Computed values

| compound | symmetry | case | measured | theory | atomic volume [Å^3/atom] |
|---|---|---|---|---|---|
| B3 aluminum monophosphide | - | - | - | GFN1-xTB (tight binding) | 21.5 |
| NaCl-type zirconium monophosphide | - | P = 7.5 GPa | ZrP (Fm-3m) at ambient pressure: volume 18.30 Å³/atom (diffraction) | DFT-LDA | 16.8 |
| monoclinic niobium(IV) telluride | - | (001) plane strained biaxially by -0.8% | unstrained NbTe2 (C2/m): volume 26.20 Å³/atom (diffraction) | PBE+D3(BJ) | 24.4 |
| wurtzite boron nitride | - | (10-10) plane strained biaxially by -1% | unstrained BN (F-43m): volume 5.91 Å³/atom (diffraction) | DFT (PBE) | 5.9 |
| ordered Ge<sub>0.25</sub>Si<sub>0.75</sub> | Cm, monoclinic | (001) plane strained biaxially by -3% | - | GFN1-xTB (tight binding) | 21.6 |
| Bi<sub>2</sub>O<sub>2</sub>S (bismuth oxysulphide) | I4/mmm, tetragonal | - | - | DFT (PBE) | 18.5 |
| CuGaO<sub>2</sub> (copper(I) gallium oxide) | P3m1, trigonal | - | CuGaO2 (R-3m): volume 11.32 Å³/atom (diffraction) | DFT-LDA | 11.6 |
| Ba<sub>2</sub>TiSnO<sub>6</sub> | Amm2, orthorhombic | under uniaxial strain of +1.6% in the [100] direction | - | optB88-vdW | 14.3 |
| double perovskite Ba2ScNbO6 | Fm-3m | - | - | MACE-MPA-0 (machine-learned potential) | 14.4 |
| ordered GaTe<sub>0.75</sub>Se<sub>0.25</sub> | P-6m2, hexagonal | - | - | PET-MAD-S 1.6+D3(BJ) (machine-learned potential) | 28.7 |
| B2 NiMn | Pm-3m | - | volume 13.23 Å³/atom (diffraction) | RPBE | 12.9 |
| BiGaN2 | P3m1 | - | - | DFT (PBEsol) | 15.9 |
| ReNiP | P-62m, hexagonal | - | - | DFT (PBE) | 12.1 |
| ordered Sb<sub>2</sub>S<sub>1.5</sub>Se<sub>1.5</sub> | Pm, monoclinic | under uniaxial strain of +1% in the [010] direction | - | PBE+D3(BJ) | 25.0 |
| chalcopyrite zinc tin diphosphide | - | - | - | r2SCAN meta-GGA | 22.6 |
| Ge9Si | R3m | - | - | GFN1-xTB (tight binding) | 24.1 |